Computed values

compound	space group	case	functional	remark	result	observed
RbY(CO3)2	R-3m	-	DFT (r2SCAN)	-	D_calc 3.32 g cm⁻³; energy relative to competing phases 11 meV atom⁻¹; cohesion energy 6.02 eV per atom	-
La3Pd3Bi4	I-43d	-	r²SCAN+rVV10	-	E_form -0.97 eV per atom	-
Mg4Ti4B6O5	R-3m	-	DFT (PBE)	-	magnetic moment per atom 0.00 μB per atom	-
(NH4)2WCl6	Fm-3m	-	r²SCAN+rVV10	-	magnetic moment per atom 0.00 μB per atom	-
LuHTe	Pnma	-	r²SCAN+rVV10	-	V/N 22.0 Å³ per atom	-
Sb2(HPO3)3	P-1	-	an optimally tuned hybrid (PBE-based)	-	short-range HFX fraction αSR (tuned) 30.6 %; spatial spread of the Wannier orbital on which the hybrid functional is tuned 0.86 Å²	-
AgO	P21/c	-	DFT (r2SCAN)	-	energy required to liberate one O2 molecule 0.36 eV per molecule; relative mass loss Δm/m0 for the first O2 release step 6.5 %	-
PbGeO4	Cmmm	-	DFT (r2SCAN)	-	V/N 11.6 Å³ per atom	-
LiSrAs	P-6m2	-	HSEsol	-	E_form -1.08 eV per atom	-
LiTlZn2Se4	I-42m	-	r²SCAN+rVV10	-	E_form -0.77 eV per atom	-
SrCoOS	P6_3mc	-	DFT (r2SCAN)	-	D_calc 4.37 g cm⁻³; energy relative to competing phases 9 meV atom⁻¹; cohesion energy 4.90 eV per atom	-
KIF4	P2/c	-	PBE0	-	computed Eg 5.48 eV	-
V2Te2O7F2	P-1	-	r²SCAN+rVV10	-	E_form -2.07 eV per atom	-
RbFeIO6	P312	-	DFT (r2SCAN)	-	E_form -1.02 eV per atom	-
L12 TiCo3	Pm-3m	-	DFT (PBE)	-	D_calc 7.96 g cm⁻³; energy relative to competing phases -23 meV atom⁻¹; cohesion energy 5.35 eV per atom; density of states at the Fermi energy 1.09 per eV per atom	-
ZnCr2TeSe3	Imm2	-	DFT (r2SCAN)	-	magnetic moment per atom 0.00 μB per atom	-
Cs2MnF6	Fm-3m	-	hybrid DFT (HSE06)	-	lowering of the HSE06 energy gap when all spins are set parallel 0.14 eV; HSE06 band gap in the ferromagnetic state 5.57 eV	-
Cs2Ra2V3F12	R-3	transition: Curie	r²SCAN+U fit to orders	-	paramagnetic Curie temperature θp by total-energy mapping of magnetic orders -587 K	-
YClF2	Cmcm	-	DD-r²SCANH with spin-orbit coupling	-	offset of the lowest direct gap above the band gap computed with DD-r²SCANH 0.14 eV	-
RbTaF6	Fm-3m	-	r²SCAN0	-	computed smallest valence-to-conduction band separation at the same k-point 10.18 eV; D_calc 3.04 g cm⁻³; energy relative to competing phases 18 meV atom⁻¹	-
Co2CuBe3	P-3m1	-	DFT (r2SCAN)	-	V/N 8.7 Å³ per atom	-
FeMoO3	R3c	-	r²SCAN+U	the magnetic order is undecided	magnetic moment per atom 0.00 μB per atom	-
GdWMoB6	Pmma	-	DFT (r2SCAN)	-	D_calc 9.25 g cm⁻³; energy relative to competing phases 86 meV atom⁻¹; cohesion energy 6.56 eV per atom; density of states at the Fermi energy 0.32 per eV per atom	-
CsVTeO6	Imma	-	DFT (r2SCAN)	-	magnetic moment per atom 0.00 μB per atom	-
CoSeO3·H2O	P2_1	-	r²SCAN+U	-	magnetic moment per atom 0.00 μB per atom	-
Mn2TeO6	Pmn2_1	-	DFT (PBE)	-	computed smallest valence-to-conduction band separation at the same k-point 0.69 eV	-
Cs2ZrF6	Fm-3m	-	DFT (r2SCAN)	-	V/N 21.9 Å³ per atom	Cs2ZrF6 (P-3m1): volume = 19.81 Å³/atom (diffraction)
Bi2ThO4F2	I4/mmm	-	r²SCAN+rVV10	-	V/N 14.6 Å³ per atom	-
Ba3Mg2Cd4Zn6	I4/mmm	-	DFT (r2SCAN)	-	D_calc 5.69 g cm⁻³; energy relative to competing phases 63 meV atom⁻¹; cohesion energy 1.72 eV per atom; density of states at the Fermi energy 0.70 per eV per atom	-
NaAg(NO2)2	Fdd2	-	hybrid DFT (HSE06)	-	computed smallest valence-to-conduction band separation at the same k-point 3.94 eV	-
Sc4MnSi4	C2/m	-	DFT (PBE)	-	D_calc 3.68 g cm⁻³; energy relative to competing phases 4 meV atom⁻¹; cohesion energy 5.05 eV per atom; density of states at the Fermi energy 0.57 per eV per atom	-
LiMgBeH5	P-1	compare: mixture	BEEF-vdW	-	DFT formation energy E_form (BEEF-vdW) -0.218 eV per atom; BEEF-vdW ensemble spread in E_form 0.160 eV per atom; spread of ΔE = E − E(competing-phase mixture) 4 meV atom⁻¹; fraction of the ensemble in which it is lower in energy than the mixture of competing phases 16 %	-